Calculated properties

Li3 Mg1 (Pm-3m) was studied in PET-OMat-S (machine-learned potential), where its atomic volume equals 20.1 Å³/atom. Within r2SCAN+D3(BJ), Cu8 V1 (I4/mmm) (remark: not the ground state) is found to have a N(E) within ~0.2 eV of EF of 0.475 states/eV per atom, a spin polarization near EF of 22.13 % and a maximum atom-resolved spin moment of 2.071 μ_B. Within r2SCAN, Co1 Ge3 La1 (I4mm) (+2% biaxial strain in the (001) plane) is found to have an atomic volume of 19.0 Å³/atom. As measured, unstrained Co1 Ge3 La1 (I4mm) has a volume of 18.67 Å³/atom (diffraction). Be3 Mg3 Se1 Te5 (P3m1) was studied in MACE-MPA-0 (machine-learned potential), where its ΔEf equals -0.64 eV atom⁻¹. Ag3 Cr1 Te4 (P-42m) was studied in r2SCAN, where its atomic volume equals 28.7 Å³/atom. Fe1 Ir2 Rh1 (I-4m2) was studied in HSE06, where its theoretical bandgap equals 0.00 eV. Within LDA, Al6 Mo1 W2 (C222) is found to have an atomic volume of 14.8 Å³/atom. Co2 Fe2 Pd3 (R3m) (+1.6% biaxial strain in the (0001) plane) was studied in EAM (force field), where its strain energy per atom equals 6.216 meV per atom and its mean in-plane stress σ∥ (positive = tensile) equals 4.619 GPa. Within SOGGA, Co1 Hf1 In1 Ti1 (P4mm) (+2% uniaxial strain along [110], other dimensions held) is found to have a N(E) within ~0.2 eV of EF of 1.246 states/eV per atom, a mean Fermi speed of 1.936 10⁵ m/s, a spin polarization near EF of -10.47 % and a maximum atom-resolved spin moment of 0.441 μ_B. Within HSE06, Ge1 Mo1 O2 (P3m1) is found to have a N(E) within ~0.2 eV of EF of 0.262 states/eV per atom and a mean Fermi speed of 6.894 10⁵ m/s. Within r2SCAN+rVV10, C5 Fe1 O5 (C2/c) (-1.2% biaxial strain in the (100) plane) is found to have an electron band mass of 3.62 m_0. Li3N (Cmcm) was studied in PET-OMAD-S (machine-learned potential), where its atomic volume equals 8.4 Å³/atom. Measurements on Li3N (P6/mmm) find a volume of 11.36 Å³/atom (diffraction). Ge2 S2 Sb2 Te3 (Cm) was studied in LDA, where its atomic volume equals 27.1 Å³/atom. Within PET-OMat-S (machine-learned potential), monoclinic SrAl2O4 (-1.5% biaxial strain in the (010) plane) is found to have an atomic volume of 13.9 Å³/atom. Experiment gives unstrained SrAl2O4 (P21) a volume of 13.71 Å³/atom (diffraction). Within HSE06, Mo1 Se6 Sn1 Ti1 (P3m1) (on the lattice of SnZrMoSe6) (remark: doubtful) is found to have a maximum atom-resolved spin moment of 0.116 μ_B. Within PBEsol, Hf1 Ir5 Sn4 (P4/mmm) (on the lattice of HfIr5Al4) is found to have a N(E) within ~0.2 eV of EF of 0.805 states/eV per atom. Within r2SCAN, Cu21 Ir2 Rh1 (P2/m) is found to have a calculated density of 10.63 g cm⁻³, a mean distance to the closest neighbouring atom of 2.513 Å, a unit-cell edge length a of 4.422 Å, a unit-cell edge length b of 10.30 Å, a unit-cell edge length c of 6.248 Å and a ∠(a, c) of the conventional cell of 90.25 degrees. Within LDA, Co1 Pt2 Si4 Ti2 (P-3m1) is found to have a N(E) within ~0.2 eV of EF of 0.548 states/eV per atom. Within SCAN, Ge1 Ni1 Te2 (P4/nmm) is found to have a N(E) within ~0.2 eV of EF of 0.568 states/eV per atom. Within HSE06+D3(BJ), P2 S7 (P-1) is found to have a theoretical bandgap of 2.79 eV. D019 WCo3 (P63/mmc) was studied in AM05, where its N(E) within ~0.2 eV of EF equals 0.768 states/eV per atom, its spin polarization near EF equals -5.62 % and its maximum atom-resolved spin moment equals 0.342 μ_B. Within PBEsol, Ge4 Ni3 Y2 Zn1 (P-4m2) (at 4 GPa) is found to have a N(E) within ~0.2 eV of EF of 0.349 states/eV per atom. Within PBEsol, Hf3 Y4 (I4/mmm) is found to have a N(E) within ~0.2 eV of EF of 1.564 states/eV per atom, a Voigt–Reuss–Hill shear modulus of 28.99 GPa, a Young's modulus E in the Hill approximation of 74.52 GPa, a C11 of 112.1 GPa, a C12 of 16.63 GPa and a C13 of 47.00 GPa. C34H16 (P21/c) (-1.5% biaxial strain in the (001) plane) was studied in r2SCAN+D3(BJ), where its electron band mass equals 1.19 m_0.